At the PBEsol level, SnNb2CCl2 in P-3m1 shows a volume of 19.2 Å³/atom. At the r2SCAN level, CoYC2 in Cc shows a volume of 12.0 Å³/atom. At the r2SCAN level, AcPt in Pnma shows a volume of 27.8 Å³/atom. According to r2SCAN, BiAuPd2 in Fm-3m has a volume of 18.2 Å³/atom. At the r2SCAN+D4 level, LuSeF in Pmmn shows a volume of 22.9 Å³/atom. According to r2SCAN, SrH3F5 in P1 has a volume of 11.6 Å³/atom. At the r2SCAN+rVV10 level, rubidium dimolybdate in Ama2 shows a volume of 17.3 Å³/atom. As measured, it has a volume of 17.76 Å³/atom (293 K, diffraction). At the r2SCAN+rVV10 level, Nb2NSe2 in R-3m shows a volume of 17.4 Å³/atom.